HSE06 predicts that WAlO4 (C2/m) (+1% biaxial strain in the (010) plane, other dimensions held) has a ⟨d_NN⟩ of 1.916 angstrom, a minimum distance from W to its nearest neighbors of 1.914 angstrom and a d_max from W to its first coordination shell of 2.025 angstrom.
r²SCAN gives In4NP2As (P3m1) a lowest zone-center optical phonon frequency (negative if imaginary) of 38.19 cm-1.
SCAN0 gives GaAl₃As₄ (gallium aluminum arsenide) (R3m, rhombohedral) a computed E_g^dir of 2.896 eV. In the lab, Ga0.25Al0.75As (alloy, F-43m) shows a smallest direct gap of 2.42 eV (300 K, Schottky barrier photoresponse).
LDA predicts that the Ta-W-Cu compound Ta₃W₂Cu (P4/mmm, tetragonal) has a near-Fermi-level density of states (DOS, window half-width ≈ 0.2 eV) of 0.936 states/eV per atom.
TASK gives BaRhCoP₂ (barium rhodium cobalt phosphide) (I4̄m2, tetragonal) a near-Fermi-level density of states (DOS, window half-width ≈ 0.2 eV) of 0.797 states/eV per atom.
MACE-MPA-0 (machine-learned potential) gives CuAgZnSiSTe₃ (P1, triclinic) (-1.6% biaxial strain parallel to (001)) a lowest zone-center optical phonon frequency (negative if imaginary) of 45.42 cm-1.
WC gives Pb₂CdS₃ (lead cadmium sulfide) (P3̄m1, trigonal) a hole effective mass (harmonic mean over directions) of 0.459 m_e.
PBEsol gives the Ti-Rh-Al compound TiRh₂Al₃ (P4/mmm, tetragonal) (+1.5% biaxial strain parallel to (001)) an average volume per atom of 14.2 Å³/atom.
PBEsol+U predicts that Cu2CrO2 (P-3m1) (remark: not the ground state) has an average volume per atom of 11.1 Å³/atom.
PBEsol on HSE06 bands + SOC gives Ca₂SSe (P4/mmm, tetragonal) a mobility of holes parallel to the basal plane at T = 300 K of 39.56 cm² V⁻¹ s⁻¹, a hole drift mobility μ_p (∥ c, T = 300 K) of 30.45 cm² V⁻¹ s⁻¹, a μ_h (strain-plane average, 300 K) of 39.56 cm² V⁻¹ s⁻¹ and a hole mobility μ_h normal to the plane of strain at 300 K of 30.45 cm² V⁻¹ s⁻¹.
HSE06+D3(BJ) predicts that PdO₂ (palladium oxide) (P3̄m1, trigonal) has a computed E_g^dir of 2.844 eV.
MACE-MPA-0 (machine-learned potential) predicts that CdV2Te4 (C2/m) (on the lattice of MgV2Te4) has a lowest zone-center optical phonon frequency (negative if imaginary) of 47.23 cm-1.
r²SCAN predicts that Fr2PdH6 (Fm-3m) (at 3 GPa) has a lowest zone-center optical phonon frequency (negative if imaginary) of 55.90 cm-1, an orientationally averaged electronic relative permittivity ε_r,∞ of 3.063, a mean long-wavelength refractive index of 1.750 and a birefringence (n_e − n_o) of 0.000.
optB88-vdW predicts that the Zr-Cr-Mn compound ZrCr₂Mn (F4̄3m, cubic) (constrained to the TiCr₂Mn lattice) has a magnetic moment per atom of 0.00 Bohr magnetons per atom.
PBEsol predicts that the Ni-Cu-Al compound Ni₂CuAl₃ (Cmmm, orthorhombic) has an average volume per atom of 12.1 Å³/atom.
PBEsol predicts that the Ti-Pd-In-Ga compound Ti₂Pd₂InGa (P6̄m2, hexagonal) has a bulk modulus B_0 of 147 GPa.
r²SCAN predicts that CuGa₃P₂Se₂ (P4̄m2, tetragonal) has an average volume per atom of 21.0 Å³/atom.
rSCAN predicts that zincblende BeO has an average volume per atom of 6.8 Å³/atom. In experiments on BeO (P63mc), the volume is 6.90 Å³/atom (diffraction).
MS2 predicts that LuScAs₂O₈ (I4̄, tetragonal) (remark: doubtful: it includes the strain energy of another functional's geometry) has a ΔE_mix vs. I41/a LuAsO₄ and I41/a ScAsO₄ of 6.230 meV per atom.
HSE06 predicts that LaAlSi₂ (lanthanum aluminum silicide) (P3̄m1, trigonal) (remark: without LO-TO splitting) has a highest-frequency Γ mode without LO–TO splitting of 387 cm-1.
HSE06 predicts that the Ta-Al compound TaAl (P2₁3, cubic) has an average volume per atom of 17.1 Å³/atom.
r2SCAN+D3(BJ)-ATM predicts that rhombohedral KNbO₃ has an orientationally averaged electronic relative permittivity ε_r,∞ of 4.938, a mean long-wavelength refractive index of 2.222 and a birefringence (n_e − n_o) of -0.091. Experiment gives KNbO3 (Amm2) an electronic permittivity of 4.69, a refractive index of 2.3 and a size of the birefringence of 0.1478 (single crystal).
r2SCAN+D3(BJ) predicts that chalcopyrite MgSiAs2 (I-42d) (-3% biaxial strain in the (001) plane) has an E(ε) − E(0) of 10.62 meV per atom and a half-trace of the in-plane stress tensor (compression negative) of -2.539 GPa.
r²SCAN predicts that the Ag-Al compound AgAl₃ (Pmmm, orthorhombic) (remark: doubtful) has an average Fermi velocity of 11.98 10⁵ m/s.
PET-OMAD-S (machine-learned potential) gives MgZnSn₂P₃Sb (P1, triclinic) an E_form of -0.16 eV atom⁻¹.
LDA predicts that beta-PbO₂ (-1.2% biaxial strain parallel to (100)) has a lowest zone-center optical phonon frequency (negative if imaginary) of 76.69 cm-1.
vdW-DF3-opt2 gives Li₃SbSe₃S (Cm, monoclinic) a ΔE_mix vs. I4̄2m Li₃SbS₄ and I4̄2m Li₃SbSe₄ of 0.349 meV per atom.
HSE06 gives Mg2GaSi (Amm2) (-2.25% uniaxial strain along [100]) a lowest zone-center optical phonon frequency (negative if imaginary) of 126.7 cm-1.
r²SCAN predicts that the Sc-Ti-Fe-Re compound ScTiFe₂Re₂ (Imm2, orthorhombic) (remark: doubtful: the cell and its end members may not have kept one structure) has a ΔE_mix vs. F4̄3m ScTiFe₄ and F4̄3m ScTiRe₄ of 45.83 meV per atom.
PBEsol predicts that MgIn₂SeS₂Te (P1, triclinic) (remark: doubtful) has an orientationally averaged electronic relative permittivity ε_r,∞ of 6.926 and a mean long-wavelength refractive index of 2.632.
LDA predicts that ZrCoSi (zirconium cobalt silicide) (P4/nmm, tetragonal) has a computed electronic band gap of 0.00 eV.
PBEsol gives PbHfO₃ (lead hafnium oxide) (R3̄, rhombohedral) a lattice parameter a of 5.511 angstrom, a density ρ of 8.746 g cm⁻³, a ⟨d_NN⟩ of 2.118 angstrom and a mean bond length at the Hf site for 6-fold coordination of 2.084 angstrom.